Computed values

Q: What does HSE give for CuIn$_{5}$Se$_{8}$ (F$\bar{4}$3m, cubic)?
A: The calculated minimum direct band gap is 0.47 eV, the calculated E$_{gap}$ with SO coupling is 0.27 eV and the calculated spin-orbit-corrected direct band-gap energy is 0.38 eV.
Experimentally, CuIn5Se8 (P-42m) has a band gap of 1.32 eV (film). Experimentally, CuIn5Se8 (phase not stated) has a band gap of 1.15 eV.

Task: estimate the r²SCAN result for Ni$_{6}$PdPt (P4/mmm, tetragonal).
Answer: stiffness coefficient c$_{11}$ 284 GPa, stiffness coefficient c$_{12}$ 166 GPa, stiffness coefficient c$_{13}$ 166 GPa, stiffness coefficient c$_{33}$ 285 GPa, stiffness coefficient c$_{44}$ 110 GPa and stiffness coefficient c$_{66}$ 112 GPa

Task: estimate the r2SCAN+U result for ScAlCr$_{2}$O$_{6}$ (R3, rhombohedral).
Answer: valence-band effective DOS at 300 K 1.1e+21 per cm³, energy offset ΔE to the next same-spin valence band 0.03 eV and E$_{VBM}$ − E$_{VBM}$(opposite spin) 1.33 eV

Q: What does r²SCAN give for Y3Fe2Ir4 (P-1)?
A: The size of the spin moment per iron atom with spin-orbit interaction included is 2.91 μB and the net spin moment with SOC is 0.14 μB per formula unit.